Calculated properties

Crystal & Space group & System & Method & Result & experiment \\
\hline
Ca2PtAu & Amm2 & neutral Ca-on-Au antisite, 24-atom cell & HSE & average DOS within approximately ±0.4 eV of the Fermi level 0.356 states/eV per atom & - \\
TaWN & P31m & point defect $\mathrm{C_{N}}$ (site 2 of 2), 1 out of 9 & rMS-RPBEl & average DOS within approximately ±0.4 eV of the Fermi level 0.482 states/eV per atom & - \\
ordered In$_{0.25}$Al$_{0.75}$As$_{0.75}$Sb$_{0.25}$ & Pm & point defect $\mathrm{Be_{Al}}$ (next to 4 As), 1 out of 12 & GGA-PBEsol & substitution energy E$_{sub}$ 1.01 eV & - \\
C40 CrSi2 & P6222 & Cd substituting for Si, 2.08% Cd & r²SCAN & calculated widest DOS gap near the Fermi level E$_F$ 0.476 eV; calculated gap between the highest occupied and lowest unoccupied levels 0.000 eV & undoped CrSi2 (P6222): band gap = 0.35 eV \\